| compound | symmetry | case | theory | remark | static dielectric constant ε0 | experimental value |
|---|---|---|---|---|---|---|
| Mg2HgZn2Se5 | #119 | 1.5 GPa | DFT (PBEsol) | doubtful | 10.9 | - |
| Mg2CdZnS4 | #121 | - | DFT (PBEsol) | - | 7.9 | - |
| BaSrS2O8 | R-3 | - | DFT (r2SCAN) | - | 8.3 | - |
| rhombohedral LaGaO3 | #167 | +3.6% [1-100] uniaxial strain | DFT (PBEsol) | - | 36.4 | unstrained LaGaO3 (orthorhombic, Pnma): static permittivity = 25 (at 1 MHz) |
| SrPbSn2O6 | #146 | +1.6% strain along [0001], no Poisson relaxation | DFT (PBEsol) | - | 14.8 | - |
| IrPTe | #198 | - | r2SCAN+D3(BJ)-ATM | - | 20.4 | - |
| CsRbPdH4 | #47 | - | DFT (PBEsol) | - | 7.4 | - |
| Ti2Pt2GeSi | #160 | - | DFT (PBEsol) | doubtful | 23.5 | - |
| LaTaO4 | Cmc21 | - | DFT (r2SCAN) | - | 47.0 | LaTaO4 (monoclinic P21/c): static permittivity = 21.2 (ceramic, 300 K, infrared reflectivity fit) |
| C | #227 | -1.2% [111] uniaxial strain | r2SCAN+D4 | - | 5.8 | unstrained C (diamond, Fd-3m): static permittivity = 5.5 (298 K) |
| AgAlSiS4 | I-4 | +0.5% biaxial strain in the (001) plane | N12 | - | 7.5 | - |
| Rb4AuCl3 | #65 | in the unit cell of Rb4AuBr3 | DFT (r2SCAN) | - | 6.7 | - |
| BaSr2Pb3SeS5 | #8 | - | DFT (PBEsol) | - | 29.0 | - |
| Mg2SnGeAs4 | I-4 | - | DFT (PBEsol) | doubtful | 14.8 | - |
| Be2ZnCdSe4 | #6 | - | r2SCAN+D3(BJ)-ATM | - | 8.9 | - |
| MgCu2SiS4 | #31 | -3.6% biaxial strain in (010), no Poisson relaxation | DFT (r2SCAN) | - | 7.9 | - |
| AgAl3As2Se2 | P-4m2 | - | DFT (PBEsol) | doubtful | 10.5 | - |
| Ga2AlBP4 | R3m | -0.75% biaxial strain in the (11-20) plane | DFT (PBEsol) | doubtful | 11.7 | - |
| Li8PoTe3 | Pm-3m | - | DFT (r2SCAN) | - | 8.3 | - |
| Zr2N2O | #139 | - | DFT (PBEsol) | - | 14.8 | - |
| ZrO2 | C2/m | - | DFT (r2SCAN) | - | 14.8 | ZrO2 (phase not stated): static permittivity = 25 |
| delafossite AgAlO2 | R-3m | +2.4% biaxial strain in the (10-10) plane | DFT (r2SCAN) | - | 10.4 | - |
| CuZn2AlS4 | #121 | - | r2SCAN+D3(BJ)-ATM | - | 8.2 | - |
| BaBiBO4 | #12 | - | DFT (r2SCAN) | - | 16.7 | - |